Formula  Space group  System  Functional  Remark  Result  measured
SnGe  P3m1  neutral Sn vacancy (next to 4 Sn), 32-atom cell, Sn-rich  SevenNet-0 (machine-learned potential)  -  defect formation energy 0.4 eV  -
PdLi  -  (11-20)-oriented film, approximately 10 Å thick, with Zn on the outermost Li sites  DFT (PBE)  -  vacuum work function 4.4 eV  -
Cr2MgO4  I4_1/amd, no. 141  neutral oxygen vacancy (VO), 28-atom host supercell  DFT (PBEsol)  -  computed largest Eg near the Fermi energy 0.836 eV; computed energy gap between occupied and unoccupied states 0.836 eV  Cr2MgO4 (Fd-3m): band gap = 3.1 eV (nanostructure)
Cu(111)  -  slab thickness = 4.1 Å  DFT (PBEsol)  -  vacuum work function 4.8 eV  work function = 4.86 eV (single crystal, (111) face, photoelectric)
alpha′-CoFe  -  nickel atom occupying an iron lattice site (NiFe), on 1 of 16 sublattice sites  DFT (PBEsol)  -  ΔE_sub 0.1 eV  -
double perovskite TaLa2LiO6  -  -  SevenNet-l3i5 (machine-learned potential)  -  lowest zone-center optical phonon frequency (negative if imaginary) 57.91 cm⁻¹  -
Mg2SeS  P4/mmm, no. 123  -  r2SCAN+D3(BJ)-ATM  -  volume 19 A^3/atom  -
LiMg2  P63/mmc  (0001) surface, 15.1 Å film  PET-OMat-S (machine-learned potential)  -  γ_surf 0.6 J m⁻²  -
HfZrTi2O8  Pmmm  -  SCAN  doubtful: it includes the strain energy of another functional's geometry  enthalpy of formation -3.6 eV per atom  -
FeNi(11-20)  P-6m2, no. 187  slab thickness = 7.4 Å  DFT (PBEsol)  -  net magnetization 1.7 μB per atom  -
SnSiC2  P3m1, no. 156  neutral silicon vacancy (VSi) (site 1 of 3), pure-element reservoirs, 36-atom supercell  PBEsol+D3(BJ)  doubtful: it includes the strain energy of another functional's geometry  defect formation energy 6.6 eV  -
high-temperature tetragonal NbPO5(100)  -  slab thickness = 9.7 Å  SevenNet-0+D3(BJ) (machine-learned potential)  -  γ_surf 1.3 J m⁻²  -
ReMo3S8  Pmm2, no. 25  bismuth atom occupying a molybdenum lattice site (BiMo) (site 1 of 3), on 1 of 6 sublattice sites  vdW-DF-cx  -  average DOS within approximately ±0.4 eV of the Fermi level 0.414 states/eV per atom  -
half-Heusler NiScSb  -  neutral antimony self-interstitial (Sb_i), pure-element reservoirs, 24-atom supercell  DFT (r2SCAN)  -  defect formation energy 5.9 eV  -
Ge3SiO8  C2/m, no. 12  -  rigid-ion Morse (force field)  -  Voigt–Reuss–Hill shear modulus 158.4 GPa; Hill-averaged Young's modulus 401.4 GPa  -
Ti2HfN3  P-3m1, no. 164  tungsten atom occupying a hafnium lattice site (WHf), on 1 of 4 sublattice sites  MS2  -  average DOS within approximately ±0.4 eV of the Fermi level 0.393 states/eV per atom  -